Simulation summary

NbTaP₂ (#44), under biaxial strain of +3% in the (001) plane; PBEsol; lowest optical phonon at the zone centre (negative if imaginary) 142.5 cm⁻¹
B2 RuTi (#221), at a pressure of 2 GPa; SevenNet-l3i5 (machine-learned potential); volume 14.5 Å³/atom; vs experiment: RuTi (Pm-3m) at ambient pressure: volume 14.42 Å³/atom (diffraction)
Nb (Im-3m); r2SCAN; bulk modulus 177 GPa; vs experiment: bulk modulus 170.2 GPa (300 K)
In2GaAlN4 (Cm), +2.4% biaxial strain in the (001) plane; PBEsol; mean electron mass 0.10 m_e
NbSi₇C₈ (#8); SevenNet-0 (machine-learned potential); shear modulus (Hill average) 99.32 GPa; Young's modulus (Hill average) 254.7 GPa; Poisson's ratio (Hill average) 0.282; longitudinal speed of sound in a polycrystal 9.451 km/s; transverse speed of sound in a polycrystal 5.207 km/s; elastic Debye temperature 778.6 K
orthorhombic cupric selenide, +1.6% biaxial strain parallel to (001), zero out-of-plane strain; PBEsol; mean distance to the nearest neighbour 2.368 Å; shortest distance from Se to its first shell of neighbours 2.306 Å; longest distance from Se to its first shell of neighbours 2.462 Å
WSSe, two-dimensional crystal, isotropic in-plane strain of +3%; GFN1-xTB (tight binding); theoretical band gap 1.46 eV
VHfLi₂O₄ (#123); PBE; density of states within about 0.2 eV of the Fermi level 0.254 states/eV per atom; spin polarisation near the Fermi level 48.53 %; largest spin moment on one atom 1.454 μB
AlInMgO₄ (#74); r2SCAN; energy of formation -2.67 eV/atom
CoCs₃Br₅ (#140), in the ferromagnetic phase; PBE; volume 41.5 Å³/atom; vs experiment: CoCs3Br5 (I4/mcm): volume 37.39 Å³/atom (diffraction)
wurtzite aluminium nitride; HSE06; theoretical band gap 5.87 eV; vs experiment: band gap 6.28 eV (wurtzite, 300 K)
Li₆TeO₆ (lithium orthotellurate) (#148), under biaxial strain of +1.2% in the (0001) plane; HSE06@PBE; theoretical smallest direct gap 5.070 eV